The Al(Ga) defect in InGaN2 in #115 (1/8 substitution) was studied in HSE06@PBE, where its theoretical largest gap near EF equals 1.471 eV and its theoretical ε(lowest unoccupied) − ε(highest occupied) equals 1.471 eV. In experiments on In0.5Ga0.5N (alloy, wurtzite, P63mc), the band gap is 1.75 eV (film, 295 K, optical absorption).
Within PBEsol, a neutral Si vacancy (14-fold site) in TiTaSi4 in F222 (36-atom cell, from the pure elements) is found to have a formation energy E_f of 2.5 eV.
cubic ZrN was studied in SevenNet-0 (machine-learned potential), where its mean atomic volume equals 12 Å³/atom. Experiment gives ZrN (Fm-3m) a volume of 11.99 Å³/atom (diffraction).
The (001) surface of HfO2 in Pbca (5.0 Å film) was studied in r2SCAN, where its surface energy equals 1.8 J/m^2.